Computed values

formula & space group & system & experiment & method & result \\
\hline
CeThO4 & R-3m, rhombohedral & temperature: 300 & - & Boltzmann equation in r²SCAN & lattice thermal conductivity (κxx + κyy + κzz)/3 at 300 K (r2SCAN, BTE) 9.64 W/m-K; κ_lat along the lowest-conductivity axis (T = 300 K, r²SCAN) 9.40 W/m-K; ratio of maximum to minimum directional lattice thermal conductivity at 300 K from the Boltzmann transport equation with the r2SCAN functional 1.05; mean phonon Γ/ω at 300 K (r2SCAN BTE) 2.33 %; proportion of κL due to wave-like phonon tunnelling at 300 K (Boltzmann equation, r2SCAN) 5.30 % \\
HfNb3C4 & P-3m1 & (01-11) surface & - & r2SCAN & surface energy γ 2.49 J/m² \\
zinc-blende BeO & - & - & BeO (P63mc): Grüneisen parameter 1.19 (298 K); BeO (zincite (ZnO) type, P63mc): linear thermal expansion coefficient 8 10⁻⁶/K (298 to 573 K) & r²SCAN, quasi-harmonic to first order & r²SCAN orientation-averaged coefficient of linear thermal expansion at 300 K 4.7 ppm/°C; mean linear CTE (300–1000 K, r2SCAN) 8.0 ppm/°C; Grüneisen γ (300 K, r²SCAN) 1.00; isochoric temperature derivative of pressure at 300 K from r2SCAN 3.04 MPa/K \\
BeSnAsP & Cc, monoclinic & - & - & phonons at Γ and the response to a field (r²SCAN) & relative permittivity εr (static, AMSET input) 12.5; effective polar-mode energy Epo 34 meV \\
Cs2Rb8Cr11Te16 & Cm, monoclinic & - & - & Boltzmann equation in r²SCAN & relative coherence contribution to the lattice thermal conductivity at 300 K (r2SCAN) 44 %; mean relative phonon linewidth at 300 K (r2SCAN) 5.0 % \\
Mn3Co2Ni & P-3m1, trigonal & - & - & r2SCAN & V/N 11.8 Å³/atom \\
Pb9Cu4Se9S2 & C2/m, monoclinic & - & - & r2SCAN & V/N 26.1 Å³/atom \\
KAuS & C2/m, monoclinic & - & KAuS (Cmcm): volume 26.89 Å³/atom (diffraction) & r²SCAN+rVV10 & V/N 29.0 Å³/atom \\